| Compound | Symmetry | System | Functional | Volume per atom [A^3/atom] | experiment |
|---|---|---|---|---|---|
| ordered Mg0.5Cd0.5Te | Pmmm | 3/3 superlattice | r2SCAN meta-GGA | 27.3 | - |
| Zr2PtCo3Ge4 | P-4m2 | - | HSE06 hybrid DFT | 14.8 | - |
| Cu2SiGeAs2S2 | R3m | 2/2 superlattice | MACE-MPA-0 (machine-learned potential) | 20.0 | - |
| Sc3InSe3S3 | R3 | 1/1 superlattice | PET-OMat-S (machine-learned potential) | 23.4 | - |
| CaMgSn2O6 | Amm2 | 1/1 superlattice | r2SCAN meta-GGA | 11.5 | - |
| CaPd2Al | Pmmn | - | r2SCAN meta-GGA | 20.1 | - |
| Pt2Mg3Ag3 | R-3m | 1/1 superlattice | TM | 16.4 | - |
| Hg5ZnSeSTe4 | P3m1 | 2 + 2 superlattice | Stillinger-Weber (force field) | 30.2 | - |
| Zr8MnNi | C2/m | 1/1 superlattice | MACE-MPA-0 (machine-learned potential) | 20.5 | - |
| GeSeS | P21/c | 2 + 2 superlattice | HSE06+D3 | 27.5 | - |
| Ti2MgZnGa2 | P-6m2 | 1/1 superlattice | r2SCAN+D3(BJ)-ATM | 15.8 | - |
| HfIr | P4/mmm | - | optB88-vdW | 17.4 | - |
| SrAlBi2 | P4/mmm | - | GGA-PBEsol | 28.3 | - |
| α-titanium | - | - | MS-B86bl | 17.4 | volume 17.66 Å³/atom (diffraction) |
| TiTaWCo | F-43m | - | r2SCAN meta-GGA | 14.9 | - |
| YLu | P-3m1 | 4/4 superlattice | MACE-MPA-0 (machine-learned potential) | 30.7 | - |
| Ni3Pt | I4/mmm | - | DFT-LDA | 11.3 | - |
| Ca2Ag3Ga | R-3m | - | GGA-PBEsol | 20.7 | - |
| Al3SbTe2 | I4/mmm | - | r2SCAN meta-GGA | 24.3 | - |
| Fe2Pt2NiAuCu2 | P-4m2 | 1/1 superlattice | DFT-LDA | 12.7 | - |
| YPt2Pb | P63/mmc | - | r2SCAN meta-GGA | 21.1 | - |
| AgGa2S3Br | Cm | - | r2SCAN meta-GGA | 23.9 | - |
| aluminum diboride (AlB2) | P6/mmm | - | r2SCAN meta-GGA | 8.4 | - |
| TiNb2Mo3 | Cmmm | - | GGA-PBEsol | 15.9 | - |